compound & symmetry & case & method & remark & result & experiment \\
\hline
Co$_{4}$NiAl$_{3}$ & Cmmm & - & SevenNet-0 (machine-learned potential) & - & isotropic shear modulus μ (Hill approximation) 72.90 GPa; modulus of elasticity (Hill average) 189.4 GPa; maximum phonon frequency at Γ (simulation cell) 344.3 cm-1; VRH Poisson's ratio 0.299; aggregate compressional wave velocity V$_{P}$ 6.129 km/s; speed of sound (shear waves, polycrystal) 3.280 km/s & - \\
TiTaSb(100) surface & I4/mmm & t$_{film}$ = 4.0 Å & PBEsol+DMFT & - & largest paramagnetic-state d-shell local moment at long times 0.364 μ_B; max. instantaneous d moment 1.678 μ_B; mass enhancement factor 1.210 & - \\
Cd8S3Se5 & P3m1 & neutral Se interstitial, 48-atom cell, from the pure elements & r2SCAN+D3(BJ)-ATM & doubtful: it includes the strain energy of another functional's geometry & E$_{f}$ 1.31 eV & - \\
GaTeSiAs & P3m1 & 2D sheet, number of layers: 4 & r2SCAN+D3(BJ) & doubtful & calculated band-gap energy 0.30 eV & - \\
In$_{2}$Ga$_{2}$AlN$_{5}$ & Cm & C replacing N (next to 2 Ga and 2 In), substitution level 1/25 & r2SCAN+D3(BJ) & - & substitution energy E$_{sub}$ 3.38 eV & - \\
HfTe & P-6m2 & (11-20) surface, 11.1 Å film & HSEsol & doubtful: it includes the strain energy of another functional's geometry & surface energy γ 1.30 J/m^2 & - \\
LaY$_{4}$Se$_{5}$(11$\bar{2}$0) surface & R$\bar{3}$m & t$_{film}$ = 4.0 Å & r²SCAN & - & mean nearest-neighbor separation 2.780 angstrom; film thickness (nucleus to nucleus) 2.810 angstrom; minimum interatomic distance 2.723 angstrom & - \\
lanthanum cobalt oxyphosphide (LaCoPO) & P4/nmm & - & HSE12s & - & total magnetic moment per atom 0.17 μ_B/atom & saturation moment per atom = 0.07375 μB (layered RMXO-type oxide, powder, dc magnetization) \\
LaPtGe$_{3}$(110) surface & P2/m & t$_{film}$ = 12.0 Å & rev-vdW-DF2 & doubtful: it includes the strain energy of another functional's geometry & surface energy γ 1.06 J/m^2 & - \\
Hf$_{4}$NbCN$_{4}$ & R3m & neutral vacant Hf site (site 2 of 4), 30-site supercell & HSE06 & - & density of electronic states g(E) within roughly 0.4 eV on either side of the Fermi level 0.147 states/eV per atom & - \\
Sr$_{2}$CuNi$_{3}$P$_{4}$ & P$\bar{4}$m2 & neutral vacant P site (site 1 of 3), 30 atoms per supercell, pure elements as reference & BEEF-vdW & doubtful: it includes the strain energy of another functional's geometry & E$_{f}$ 0.94 eV & - \\
Ti5CuSb2 & C2/c & Li substituting for Cu, 1 in 4 & GGA-PBEsol & - & substitution energy E$_{sub}$ 1.26 eV & - \\
Fe5CoNi4 & P4/m & - & HSE06 & - & total magnetic moment per atom 2.04 μ_B/atom & - \\
calcium nitride chloride (Ca$_{2}$NCl) & P6$_{3}$/mmc & (11$\bar{2}$0) surface, t$_{film}$ = 9.0 Å & HISS & - & calculated lowest direct bandgap 2.461 eV & - \\
MgHgSi$_{2}$As$_{4}$ & I$\bar{4}$ & Sn replacing As, substitution level 1/20 & GGA-PBEsol & - & substitution energy E$_{sub}$ 1.41 eV & - \\
Y4SiAs2Se & I-4m2 & - & r²SCAN & - & density of electronic states g(E) within roughly 0.4 eV on either side of the Fermi level 0.162 states/eV per atom & - \\
MgBiO$_{3}$ & R$\bar{3}$ & - & HISS+SOC & - & calculated band-gap energy 2.33 eV & - \\
Fe$_{6}$Ga$_{2}$N & P4/mmm & - & PBEsol+DMFT & - & largest paramagnetic-state d-shell local moment at long times 1.901 μ_B; max. instantaneous d moment 2.392 μ_B & - \\
MgYSc & P4/nmm & (100) surface, 6.7 Å film & GGA-PBEsol & - & vacuum work function 3.24 eV & - \\
Co$_{3}$Ni$_{8}$ & C2/m & - & HSE06 & - & calculated band-gap energy 0.00 eV & - \\
TiPt2 & Immm & (010) surface, 5.7 Å film & r²SCAN & - & surface energy γ 2.67 J/m^2 & - \\
ScGeTe(100) surface & P4/nmm & t$_{film}$ = 5.7 Å & PET-OMat-S (machine-learned potential) & - & surface energy γ 0.93 J/m^2 & - \\
ZrTiVSe$_{6}$ & Cm & - & r2SCAN+D3(BJ)-ATM & - & average volume per atom 23.5 Å^3/atom & - \\
Ta$_{3}$MoN$_{4}$ & P2/m & As replacing N (next to 1 Mo and 5 Ta), substitution level 1/16 & r²SCAN & - & density of electronic states g(E) within roughly 0.4 eV on either side of the Fermi level 0.325 states/eV per atom & - \\